* orthorhombic Al$_2$IrCrO$_8$ [Cmmm]: HSE largest single-site spin moment (m$_{max}$) 2.041 μ_B
* CuAgCdGeSe2Te2 [P1], -1% uniaxial strain along [010]: r²SCAN first-shell Ag bond distance (max.) 2.768 Å, mean ε$_{trans}$ 0.420 %
* monoclinic IrCo$_2$AgAl$_4$ [C2/m], ordered, space group R$\bar{3}$m: GGA-PBEsol a-axis lattice constant 7.247 Å, length of lattice vector b 4.167 Å, lattice parameter c 7.292 Å, theoretical density 8.422 g/cc, avg. NN distance r$_{NN}$ 2.505 Å
* hexagonal MgZnSn [P6$_3$/mmc]: PET-OMat-S (machine-learned potential) elastic stiffness constant C$_{11}$ 59.84 GPa, elastic stiffness constant C$_{12}$ 75.69 GPa, elastic stiffness constant C$_{13}$ 32.35 GPa, elastic stiffness constant C$_{33}$ 87.15 GPa, elastic stiffness constant C$_{44}$ -1.62 GPa
* tetragonal Tl$_2$NbSCl$_5$ [I4mm]: LAK directional harmonic mean hole mass ⟨1/m$_h$*⟩⁻¹ 2.557 m₀
* trigonal Au$_3$Ga$_2$ [P$\bar{3}$m1]: r²SCAN a-axis lattice constant 4.413 Å, lattice parameter c 5.564 Å, theoretical density 12.92 g/cc, avg. NN distance r$_{NN}$ 2.633 Å
* alpha-yttrium disilicate, -0.5% [001] uniaxial strain: r²SCAN first-shell Y bond distance (max.) 2.732 Å, mean ε$_{trans}$ 0.131 %
* cubic TiIrCoCu [F$\bar{4}$3m]: r²SCAN V/N 13.2 Å^3/atom
* K4HgP2 [R-3m]: r²SCAN a-axis lattice constant 5.654 Å, lattice parameter c 27.13 Å, theoretical density 2.778 g/cc, avg. NN distance r$_{NN}$ 2.913 Å; vs measured: a = 5.671 Å (single crystal, single-crystal X-ray diffraction)
* cubic La$_2$SbSe [Fd$\bar{3}$m]: r²SCAN N(E) within ~0.4 eV of E$_F$ 0.443 states/eV per atom
* hexagonal lithium disulfide [P6$_3$/mmc], +3% (0001) biaxial strain: GGA-PBEsol calculated electronic band gap 1.17 eV
* tetragonal Nb$_2$Ir$_2$GaBi [I$\bar{4}$2d]: HSE calculated minimum vertical band gap 1.103 eV, G$_{Hill}$ 75.07 GPa, Hill Young's modulus E$_H$ 198.4 GPa, elastic stiffness constant C$_{11}$ 274.7 GPa, elastic stiffness constant C$_{12}$ 143.4 GPa, elastic stiffness constant C$_{13}$ 140.2 GPa